Calculated properties

Task: estimate the rVV10 result for an isolated sheet of monoclinic MnNb$_2$S$_6$ in C2/m (thickness 1 layer) (remark: not the ground state).
Answer: magnetic moment per atom 0.32 μB/atom

Q: What does EV93 give for the (100) surface of Co3Pt4Ni in I4/mmm (9.4 Å film)?
A: The magnetic moment per atom is 1.06 μB/atom.

Q: What does r²SCAN give for the (10-10) surface of HfMn2 in P63/mmc (4.2 Å film) (remark: doubtful: the cell isn't fully relaxed)?
A: The magnetic moment per atom is 1.90 μB/atom.

Task: estimate the GGA-PBEsol result for Co2InAg3Cu4 in Amm2.
Answer: magnetic moment per atom 0.31 μB/atom

Q: What does GGA-PBEsol give for ScInCrF6 in C2?
A: The magnetic moment per atom is 0.44 μB/atom.

Task: estimate the GGA-PBEsol result for a (11-20)-oriented rhombohedral GdZnPO surface in R-3m (film thickness 3.9 Å).
Answer: magnetic moment per atom 1.75 μB/atom

Q: What does HSE03 give for MnCo3B2 in Fmm2?
A: The magnetic moment per atom is 1.23 μB/atom.

Q: What does sX-LDA give for a (001)-oriented tetragonal Ba$_2$VO$_4$ surface in I4/mmm (film thickness 6.6 Å)?
A: The magnetic moment per atom is 0.14 μB/atom.

Task: estimate the r²SCAN result for a (001)-oriented monoclinic Sc$_2$FeC$_2$ surface in C2/m (film thickness 10.8 Å).
Answer: magnetic moment per atom 0.22 μB/atom

Q: What does r²SCAN give for a (10-10)-oriented trigonal Ba$_3$FeSb$_2$O$_6$ surface in P-3m1 (film thickness 10.0 Å) (remark: not the ground state)?
A: The magnetic moment per atom is 0.34 μB/atom.

Q: What does SCAN+rVV10 give for a thin film exposing the (110) face of K$_2$CuO$_2$ (roughly 11 angstroms thick, using the ordered phase's crystallographic axes, outermost copper atoms replaced by mercury)?
A: The magnetic moment per atom is 0.10 μB/atom.

Task: estimate the GGA-PBEsol result for a (010)-oriented monoclinic Fe$_2$Pt$_2$Pd$_5$ surface in C2/m (film thickness 7.6 Å).
Answer: magnetic moment per atom 0.95 μB/atom

Task: estimate the PBEsol+SOC result for Fe3Sn in P63/mmc.
Answer: magnetic moment per atom 1.64 μB/atom
Experimentally, it has a net moment of 1.7 μB/atom (at 2 K, by SQUID magnetometry, on a single crystal).

Q: What does optPBE-vdW give for IrNi6Ag5 in Immm?
A: The magnetic moment per atom is 0.16 μB/atom.

Q: What does r²SCAN give for the (100) surface of Fe2Co3Ni4 in C2/m (10.0 Å film)?
A: The magnetic moment per atom is 1.62 μB/atom.

Task: estimate the GGA-PBEsol result for a (001)-oriented monoclinic Fe$_3$Co$_2$Pt$_4$ surface in C2/m (film thickness 15.0 Å).
Answer: magnetic moment per atom 1.54 μB/atom

Q: What does HSE give for the (110) surface of MnAuAg in I4mm (11.8 Å film)?
A: The magnetic moment per atom is 1.53 μB/atom.

Task: estimate the GGA-PBEsol result for a (10-11)-oriented rhombohedral Co$_2$Al$_3$ surface in R-3m (film thickness 4.7 Å).
Answer: magnetic moment per atom 0.36 μB/atom

Q: What does r²SCAN give for the (110) surface of TiVRhGa in F-43m (10.8 Å film)?
A: The magnetic moment per atom is 0.75 μB/atom.

Q: What does WC give for a thin film exposing the (0001) face of CoCu$_4$ (around 10 Å thick, {111} surface in the parent cubic setting, substitutional Ag on the outermost Cu sites)?
A: The magnetic moment per atom is 0.32 μB/atom.

Task: estimate the HSE12s result for a (001)-oriented perovskite erbium manganite surface (film thickness 5.2 Å).
Answer: magnetic moment per atom 1.40 μB/atom

Task: estimate the PBEsol+SOC result for a (10-10)-oriented trigonal rubidium iron molybdate surface in P-3 (film thickness 4.9 Å) (remark: not the ground state).
Answer: magnetic moment per atom 0.25 μB/atom

Task: estimate the GGA-PBEsol result for a (001)-oriented monoclinic CsVSe$_2$ surface in C2/c (film thickness 10.6 Å).
Answer: magnetic moment per atom 0.37 μB/atom

Task: estimate the GGA-PBEsol result for a (10-10)-oriented hexagonal WCo$_5$ surface in P-62m (film thickness 3.8 Å).
Answer: magnetic moment per atom 1.00 μB/atom

Q: What does LDA+U give for trigonal BaSr$_2$FeSn$_2$O$_9$ in P-3m1?
A: The magnetic moment per atom is 0.27 μB/atom.

Q: What does HSE give for a (001)-oriented NaFeGe$_2$O$_6$ pyroxene surface (film thickness 5.3 Å) (remark: not the ground state)?
A: The magnetic moment per atom is 0.50 μB/atom.

Q: What does GGA-PBEsol give for a (010)-oriented orthorhombic FeNi$_5$ surface in Cmmm (film thickness 15.6 Å)?
A: The magnetic moment per atom is 0.99 μB/atom.

Q: What does GGA-PBEsol give for the (10-10) surface of UPtSn in P-62m (12.6 Å film)?
A: The magnetic moment per atom is 0.89 μB/atom.

Task: estimate the r²SCAN result for a (10-10)-oriented rhombohedral Tl$_2$MnGeCl$_6$ surface in R-3 (film thickness 8.3 Å) (remark: not the ground state).
Answer: magnetic moment per atom 0.50 μB/atom

Task: estimate the r²SCAN result for the (001) surface of CoNi5 in P2/m (6.0 Å film).
Answer: magnetic moment per atom 0.96 μB/atom

Task: estimate the GGA-PBEsol result for a (001)-oriented tetragonal CrAl$_4$ surface in I4/m (film thickness 10.3 Å) (remark: doubtful).
Answer: magnetic moment per atom 0.19 μB/atom

Task: estimate the HSE result for a (001) film of CaMgS2 (about 8 Å thick (on the ordered crystal's own axes), with Mn for the outermost Mg).
Answer: magnetic moment per atom 0.83 μB/atom